Calculated properties

[PET-OMAD-S+D3(BJ) (machine-learned potential)] monoclinic C5H14ClN3 (space group P2_1/c, no. 14): average volume per atom = 8 Å³/atom; vs measured: volume 8.96 Å³/atom (143 K, diffraction)
[GW (G0W0 from r2SCAN)] triclinic C9H8ClNO3 (space group P-1, no. 2): calculated Eg = 5.7 eV
[DFT (PBEsol)] trigonal Ca3OTe2 (space group P-3m1, no. 164) (remark: doubtful): orientationally averaged electronic relative permittivity εr,∞ = 6.843, zero-frequency electronic refractive index (directional average) = 2.616
[DFT (LDA)] tetragonal Re4Fe2PtNi3 (space group P4mm, no. 99): calculated Eg = 0.0 eV
[PBEsol+SOC] tetragonal Mo3Mn5 (space group P4/mmm, no. 123) (remark: doubtful): net spin moment = 0.6 μ_B/atom
[HLE17] monoclinic AgZnGaS3 (space group Cm, no. 8), +1% (001) biaxial strain (remark: doubtful): mh* (harmonic average over directions) = 1.401 m0
[DFT (LDA)] rhombohedral CsZnAs3O6 (space group R3, no. 146): electron band mass = 0.95 m0
[WC] SrRuO3 (space group P63mc), at 20 GPa: calculated Eg = 0.0 eV; vs measured: SrRuO3 (phase not stated) at ambient pressure: band gap 0 eV (metallic, no gap)
[SevenNet-l3i5 (machine-learned potential)] monoclinic NbPdNi2Si4 (space group Pm, no. 6): average volume per atom = 14 Å³/atom
[DFT (PBEsol)] cubic Ti6NiAl (space group Pm-3, no. 200): near-Fermi-level density of states (DOS, window half-width ≈ 0.2 eV) = 1.332 states/eV per atom, polycrystalline shear modulus in the Voigt-Reuss-Hill approximation = 38.12 GPa, E_VRH = 104.1 GPa, stiffness matrix element C11 = 210.7 GPa, stiffness matrix element C12 = 87.57 GPa, stiffness matrix element C44 = 27.37 GPa
[N12] tetragonal In2Al2PSb3 (space group P-4m2, no. 115): bulk modulus K = 54 GPa
[CHGNet 0.3.0 (machine-learned potential)] triclinic CaMn2NbO6 (space group P1, no. 1): min. optical phonon freq. at Γ (imag. as negative) = 115.5 cm^-1
[hybrid DFT (HSE06)] tetragonal Cd4S2SeTe (space group I-42m, no. 121): formation enthalpy = -0.7 eV per atom
[DFT (r2SCAN)] tetragonal Ti2Rh4Ni2B (space group I4/mmm, no. 139): unit-cell parameter a = 5.547 Å, lattice constant c = 7.374 Å, mass density = 9.302 g/cc, average nearest-neighbor distance = 2.136 Å, shortest center-to-vertex distance in the Ti coordination polyhedron = 2.692 Å, largest Ti–ligand distance in the first coordination shell = 2.775 Å
[r2SCAN+SOC] orthorhombic GeSb (space group Pmna, no. 53), same cell size and shape as SnSb (remark: doubtful): near-Fermi-level density of states (DOS, window half-width ≈ 0.4 eV) = 0.515 states/eV per atom
[WC] orthorhombic KRhGeS4 (space group Imma, no. 74): formation enthalpy = -0.5 eV per atom
[PET-OMat-S (machine-learned potential)] monoclinic TiAl5TaCr2 (space group Cm, no. 8) (remark: without LO-TO splitting): highest phonon wavenumber at q = 0 (without LO–TO splitting) = 369 cm^-1
[DFT (PBEsol)] monoclinic CrAu5 (space group C2/m, no. 12), uniaxially strained by +2% along [001], zero transverse strain: near-Fermi-level density of states (DOS, window half-width ≈ 0.4 eV) = 0.441 states/eV per atom, maximum local spin moment = 3.558 μ_B, longitudinal stress in uniaxial tension (+) or compression (−) = 4.184 GPa
[r2SCAN+rVV10] triclinic Pb4Cd2O4BrCl3 (space group P1, no. 1): mh* (harmonic average over directions) = 1.281 m0
[DFT (r2SCAN)] trigonal Co2AuCuSn4 (space group P-3m1, no. 164): unit-cell parameter a = 4.044 Å, lattice constant c = 10.40 Å, mass density = 9.618 g/cc, average nearest-neighbor distance = 2.574 Å
[DFT (PBEsol)] trigonal Tm2O2S (space group P-3m1, no. 164): unit-cell parameter a = 3.713 Å, lattice constant c = 6.455 Å, mass density = 8.659 g/cc, average nearest-neighbor distance = 2.336 Å; vs measured: a = 3.747, c = 6.538 Å (La2O3 type), density 8.59 g/cm³ (X-ray)
[DFT (r2SCAN)] orthorhombic CdHg3STe3 (space group Amm2, no. 38), same cell size and shape as MgHg3STe3: bulk modulus K = 46 GPa
[DFT (PBEsol)] orthorhombic B4NP2As (space group Pmm2, no. 25): bulk modulus K = 184 GPa
[r2SCAN+D3(BJ)] triclinic C18H12Br4 (space group P-1, no. 2), -1.2% (001) biaxial strain: strain energy = 0.202 meV/atom, mean in-plane stress σ∥ (positive = tensile) = -0.228 GPa
[DFT (PBEsol)] rhombohedral TaTiNbW4Cr (space group R-3m, no. 166), ordered R-3m structure with 100% unlike-atom pairs: formation enthalpy = 0.0 eV per atom
[r2SCAN+rVV10] trigonal Pb2As2S3Po2 (space group P-3m1, no. 164) (remark: without LO-TO splitting): highest phonon wavenumber at q = 0 (without LO–TO splitting) = 246 cm^-1
[r2SCAN+D3(BJ)] rhombohedral In3GaSe3S (space group R3m, no. 160), +1.2% shear deformation between [11-20] and [0001]: mh* (harmonic average over directions) = 0.267 m0, strain energy = 0.101 meV/atom, shear stress σs = 0.105 GPa
[hybrid DFT (HSE06)] tetragonal Ti3NbCo2 (space group P4/mmm, no. 123): calculated Eg = 0.0 eV
[DFT (PBEsol)] rhombohedral InGa3Al2N6 (space group R3, no. 146), -2% (11-20) biaxial strain: calculated Eg = 2.1 eV
[TASK] monoclinic PbFBr (space group C2/m, no. 12): calculated Eg = 4.8 eV
[PBEsol+DMFT] Ni7Cu3 (space group C2/m): largest lasting magnetic moment of any d shell in the paramagnetic regime = 0.310 μ_B, largest equal-time local magnetic moment of any d shell = 1.019 μ_B, effective mass enhancement = 2.207
[hybrid DFT (HSE06)] cubic Ru5Rh3 (space group Im-3m, no. 229), same cell size and shape as Ru5Co3: near-Fermi-level density of states (DOS, window half-width ≈ 0.2 eV) = 0.817 states/eV per atom, degree of spin polarisation around EF = -12.51 %, maximum local spin moment = 1.743 μ_B